{"compound": "Rb2MnPdF6", "space_group": "Fm-3m", "method": "r²SCAN+U", "computed least direct gap [eV]": 1.74}
{"compound": "Tl3ThF7", "space_group": "Cmcm", "method": "r²SCAN+rVV10", "energy of formation [eV per atom]": -3.11}
{"compound": "CoO2", "space_group": "Pna21", "method": "r²SCAN+U", "largest atomic moment [μB]": 2.80, "magnetisation [T]": 0.00, "lead of parallel spins over the best other order [meV per magnetic atom]": -636}
{"compound": "BiCuCr2O6", "space_group": "P1", "method": "DFT-r2SCAN", "energy of formation [eV per atom]": -1.63}
{"compound": "Mg2RuZn", "space_group": "F-43m", "method": "DFT-r2SCAN", "volume [Å³ per atom]": 15.5}
{"compound": "ilmenite-type CoMnO3", "method": "DFT-PBE", "volume [Å³ per atom]": 9.6}
{"compound": "LaZn2", "space_group": "Imma", "method": "DFT-PBE", "density [g/cm³]": 6.63, "energy above competing phases [meV/atom]": -38, "cohesive energy [eV/atom]": 2.52, "states at Fermi level [per eV per atom]": 0.94}
{"compound": "CsYS2", "space_group": "R-3m", "method": "r²SCAN+rVV10", "volume [Å³ per atom]": 28.7}
{"compound": "Cu2HgTe2", "space_group": "P21/c", "method": "DFT-r2SCAN", "net moment [μB per atom]": 0.00}
{"compound": "CuScS2", "space_group": "P3m1", "experimental value": "smallest direct gap 2.3 eV (optical absorption)", "method": "DFT-PBE", "computed least direct gap [eV]": 1.51}
{"compound": "Li2HfTeO6", "space_group": "R3", "method": "r²SCAN+rVV10", "density [g/cm³]": 6.17, "cohesive energy [eV/atom]": 5.25}
{"compound": "Ba2FeSnO6", "space_group": "Cm", "method": "DFT-r2SCAN", "largest atomic moment [μB]": 3.70, "magnetisation [T]": 0.00, "lead of parallel spins over the best other order [meV per magnetic atom]": -48}
{"compound": "Ba(NH2)2", "space_group": "I41/amd", "method": "DFT-r2SCAN", "net moment [μB per atom]": 0.00}
{"compound": "Ti3Tc2", "space_group": "I4/mmm", "method": "DFT-PBEsol", "energy of formation [eV per atom]": -0.41}
{"compound": "PdTaNbS6", "space_group": "Cm", "method": "rev-vdW-DF2", "net moment [μB per atom]": 0.00}
{"compound": "NaN2", "space_group": "P4/mmm", "method": "DFT-r2SCAN", "net moment [μB per atom]": 0.00}
{"compound": "La2MgS4", "space_group": "Pnma", "method": "DFT-HSE06", "volume [Å³ per atom]": 28.3}
{"compound": "BaGeOsO6", "space_group": "P312", "method": "DFT-r2SCAN", "density [g/cm³]": 6.29, "energy above competing phases [meV/atom]": 8, "cohesive energy [eV/atom]": 5.33}
{"compound": "YCo", "space_group": "Pm-3m", "system": "(110) surface", "method": "DFT-r2SCAN", "work function [eV]": 3.76}
{"compound": "KCuTe", "space_group": "P63/mmc", "method": "DD-r²SCANH with spin-orbit coupling", "computed band gap [eV]": 1.82}
{"compound": "CsLuZnO3", "space_group": "Cmcm", "method": "DFT-HSE06", "computed band gap [eV]": 4.39}
{"compound": "Cr2Pt5Al", "space_group": "Cmmm", "method": "DFT-PBE", "density [g/cm³]": 15.36, "energy above competing phases [meV/atom]": 57, "cohesive energy [eV/atom]": 5.38, "states at Fermi level [per eV per atom]": 0.80}
{"compound": "Li2GeTeO6", "space_group": "R3", "method": "DFT-r2SCAN", "electronic permittivity by r2SCAN": 3.32}
{"compound": "Li2Ba2Ir2O9", "space_group": "P-3m1", "method": "DFT-r2SCAN", "volume [Å³ per atom]": 13.4}